DFT results

When rhombohedral Zn₂GeO₄ (R3̄) (-2% uniaxial deformation along [0001]) is calculated with rigid-ion Morse (force field), the cell volume per atom is 13.1 Å^3/atom. When unstrained Zn2GeO4 (R-3) is measured, the volume is 13.41 Å³/atom (diffraction). We ran GGA-PBEsol on trigonal Hg₂MgSeTe₂ (P3m1) and found that its cell volume per atom is 31.9 Å^3/atom. We ran r²SCAN on rhombohedral Si₇Ge₂Sn₅ (R3m) and found that its cell volume per atom is 25.5 Å^3/atom. When tetragonal CaOsCoC₂ (I4̄m2) is calculated with r²SCAN, the cell volume per atom is 13.1 Å^3/atom. We ran SevenNet-l3i5 (machine-learned potential) on monoclinic Pb₂SnMgTe₄ (C2/m) and found that its cell volume per atom is 32.7 Å^3/atom. When AlGa6As7 (R3m) is calculated with r²SCAN, the cell volume per atom is 22.8 Å^3/atom. We ran PET-OMat-S (machine-learned potential) on Mg2GeSe4 (Fd-3m) (+1.5% biaxial strain in the (001) plane) and found that its cell volume per atom is 24.1 Å^3/atom. We ran MACE-MPA-0 (machine-learned potential) on orthorhombic Sc₃HfN₄ (Cmmm) (-3% uniaxial deformation along [001]) and found that its cell volume per atom is 11.2 Å^3/atom. When tetragonal Fe₃MnNi₁₂ (P4/mmm) is calculated with r²SCAN+rVV10, the cell volume per atom is 10.8 Å^3/atom. When rhombohedral CaPb₂Br₆ (R3̄m) is calculated with rVV10, the cell volume per atom is 34.4 Å^3/atom. When orthorhombic Cd₃STe₂ (Imm2) is calculated with PET-OMAD-S (machine-learned potential), the cell volume per atom is 30.7 Å^3/atom. We ran GGA-PBEsol on orthorhombic ordered Mg₀.₇₅Hg₀.₂₅S (Pmm2) and found that its cell volume per atom is 23.2 Å^3/atom. When tetragonal Co₉ZnGa₂ (P4/mmm) is calculated with GAM, the cell volume per atom is 11.8 Å^3/atom. We ran EAM (force field) on Ta5WCo4 (P4/mmm) and found that its cell volume per atom is 14.8 Å^3/atom. We ran GGA-PBEsol on trigonal Cd₄Hg₂S₅Se (P3m1) and found that its cell volume per atom is 25.6 Å^3/atom. We ran GGA-PBEsol on MgZn2Te3 (P-3m1) and found that its cell volume per atom is 23.7 Å^3/atom. We ran r²SCAN on triclinic WNb₂ (P1̄) and found that its cell volume per atom is 17.2 Å^3/atom. When Al6N5As (R3) is calculated with r²SCAN, the cell volume per atom is 12.0 Å^3/atom. When tetragonal PtNi₂Ga (I4̄m2) (at a pressure of 10 GPa) is calculated with r²SCAN, the cell volume per atom is 12.0 Å^3/atom. We ran HSE on orthorhombic PbHg₃S₂Se₂ (Fmm2) and found that its cell volume per atom is 29.9 Å^3/atom. When hexagonal LaYO₃ (P6̄m2) ((0001) biaxial strain, ε = +0.8%) is calculated with MACE-MPA-0+D3(BJ) (machine-learned potential), the cell volume per atom is 20.9 Å^3/atom. We ran HSE on HfBi (P213) and found that its cell volume per atom is 23.7 Å^3/atom. We ran rev-vdW-DF2 on ReMo2PtSe8 (P2/m) and found that its cell volume per atom is 20.7 Å^3/atom. When orthorhombic Ag₃NbS₂Se₂ (Cmm2) is calculated with PET-OMat-S (machine-learned potential), the cell volume per atom is 29.1 Å^3/atom. We ran HSE on cubic SiN₂ (Pa3̄) and found that its cell volume per atom is 7.2 Å^3/atom. We ran HSE on SrAu2Ga2 (P4/nmm) (at 1 GPa) and found that its cell volume per atom is 21.4 Å^3/atom. When triclinic C₂H₆N₁₀S₂ (P1̄) (at a pressure of 3 GPa) is calculated with PBEsol+D3(BJ), the cell volume per atom is 9.0 Å^3/atom. We ran SCAN+rVV10 on rhombohedral Mg₂HfAu₂Ga₂ (R3̄m) and found that its cell volume per atom is 17.8 Å^3/atom. When tetragonal URuAl₅ (P4/mmm) is calculated with MACE-MPA-0 (machine-learned potential) (remark: not the ground state), the cell volume per atom is 18.2 Å^3/atom. We ran WC on cubic Li₃Zn (Fm3̄m) and found that its cell volume per atom is 15.3 Å^3/atom. We ran HSE on Ti2Mn2Pd2AlGe (P-4m2) and found that its cell volume per atom is 13.6 Å^3/atom. We ran HSE06+D3 on monoclinic PNO₂F₆ (C2/m) and found that its cell volume per atom is 12.2 Å^3/atom.